DFT results

Formula  Space group  Case  Theory  Remark  Result  expt.
MgGeTi2O6  R3  -  DFT-PBEsol  -  computed smallest valence-to-conduction band gap at the same k-point 1.941 eV  -
Ni2GeSi  P21  -0.5% biaxial strain in the (001) plane  DFT-PBE  -  density of states N(E) averaged over approximately EF ± 0.2 eV 0.362 states/eV per atom  -
quartz-type germanium(IV) oxide  -  -  PET-MAD-S 1.6+D3(BJ) (machine-learned potential)  -  mean atomic volume 13.4 Å³ per atom  volume 13.53 Å³/atom (diffraction)
VAlO2Se2  Cmmm  -  TPSS  -  net magnetic moment μ 0.23 μ_B/atom  -
Ti2Zr2CN3  R3m  -  PET-OMAD-S (machine-learned potential)  -  G_Hill 148.7 GPa; polycrystalline Young's modulus (Hill) 369.2 GPa; C11 426.1 GPa; C12 130.5 GPa; C13 159.3 GPa; C33 394.3 GPa  -
ZrHfSe3Te  -  freestanding sheet, strained +0.5% along both in-plane axes  DFT (r2SCAN)  -  ionization potential 5.14 eV  -
V2Ti2Si3Ge  Pm  -  PET-OMat-S (machine-learned potential)  -  G_Hill 79.10 GPa; polycrystalline Young's modulus (Hill) 201.6 GPa; ν_VRH 0.274; longitudinal sound velocity vl (polycrystalline) 7.052 km/s; isotropic aggregate VS 3.932 km/s; ΘD (elastic) 536.0 K  -
TiWO4  Cmmm  ε_biax = +2% in the (010) plane, all other strains zero  DFT (r2SCAN)  -  N(EF) 0.672 states/eV per atom  -
MnVHf  Imma  +2% [001] uniaxial strain  DFT-PBE  -  density of states N(E) averaged over approximately EF ± 0.2 eV 0.654 states/eV per atom; E_strained − E_unstrained 2.885 meV atom⁻¹; tension-positive uniaxial stress 3.118 GPa  -
Cs2AgYCl6  Fm-3m  -  DFT-PBE  -  mean atomic volume 31.8 Å³ per atom  -
RuNiGe4  R-3m  +1% biaxial strain in the (10-10) plane  DFT-PBEsol  -  mean atomic volume 16.0 Å³ per atom  -
Ni5Pd3Si8  Cm  -1.5% [001] uniaxial strain  DFT (LDA)  -  mean atomic volume 12.6 Å³ per atom  -
SnSi2O6  C2  +3.6% shear strain between [001] and [010]  PBE0@PBE  -  computed band gap 5.98 eV  -
bcc columbium  -  -  DFT-PBEsol  -  incompressibility 180 GPa  bulk modulus 169 GPa (bcc)
B6N5P  R32  -  rVV10  -  directionally averaged hole effective mass (harmonic mean) 0.472 mₑ; G_Hill 70.56 GPa; polycrystalline Young's modulus (Hill) 175.8 GPa; C11 702.8 GPa; C12 181.5 GPa  -
PSN  Pmm2  -  DFT-PBE  doubtful  directionally averaged hole effective mass (harmonic mean) 0.536 mₑ  -
dichromium tritelluride  R-3  +2.4% [0001] uniaxial strain  DFT (LDA)  -  mean atomic volume 22.0 Å³ per atom  unstrained Cr2Te3 (P-31c): volume 24.27 Å³/atom (diffraction)
WNbS4  -  freestanding sheet  DFT-PBE  -  work function 5.92 eV  -
Sr2CuWO6  I4/m  -  DFT-PBE  doubtful  net magnetic moment μ 0.09 μ_B/atom  -
CuCoTi  Imma  -  PET-OMat-S (machine-learned potential)  -  incompressibility 156 GPa  -
anhydrous magnesium chloride  -  freestanding sheet  DFT-PBEsol  -  average two-dimensional elastic modulus E2D 38.18 N/m  -
MgCu2O3  Pmmn  -3% biaxial strain in the (001) plane  DFT-PBEsol  -  mean atomic volume 9.7 Å³ per atom  unstrained MgCu2O3 (Pmmn): volume 9.94 Å³/atom (diffraction)
Cs2PdCuF6  Fm-3m  -  PBE+rVV10L+U  -  density of states N(E) averaged over approximately EF ± 0.2 eV 0.422 states/eV per atom  -
ZrGeSi2O8  C2  C2-ordered, unlike-pair fraction 50%  MACE-MPA-0+D3(BJ) (machine-learned potential)  -  total energy with respect to the C2 configuration with 100% unlike-atom pairs -5.980 meV atom⁻¹  -
Al3ScLa2O9  Cmmm  -  DFT-PBE  -  mean atomic volume 10.6 Å³ per atom  -
HfSnS2Te2  Pm  -  SevenNet-0 (machine-learned potential)  doubtful: it includes the strain energy of another functional's geometry  formation enthalpy -0.74 eV atom⁻¹  -
brucite MgH2O2  -  -  GW (G0W0 from PBE)  -  computed smallest valence-to-conduction band gap at the same k-point 7.435 eV  -
8H-carborundum  P63mc  -4.5% axial strain along [0001] at fixed cross-section  r2SCAN+D3(BJ)  -  directionally averaged hole effective mass (harmonic mean) 0.522 mₑ; E_strained − E_unstrained 40.29 meV atom⁻¹; tension-positive uniaxial stress -28.83 GPa  unstrained SiC (alpha, wurtzite, P63mc): hole mass 1 m_e (300 K)
Zr2W2S5Se3  P3m1  in the unit cell of W2Mo2S5Se3  PBE+D3(BJ)  -  density of states N(E) averaged over approximately EF ± 0.4 eV 0.286 states/eV per atom  -
Ru2W2GeSi7  Pm  -  MACE-MPA-0 (machine-learned potential)  -  mean atomic volume 13.4 Å³ per atom  -
Hg2SSe  Cm  +1.6% biaxial strain in the (010) plane  Stillinger-Weber (force field)  -  E_strained − E_unstrained 3.766 meV atom⁻¹; mean in-plane stress (negative in compression) 1.411 GPa  -
CSi9  Cm  -2.4% uniaxial strain along [001]  SevenNet-0 (machine-learned potential)  -  mean atomic volume 17.8 Å³ per atom  -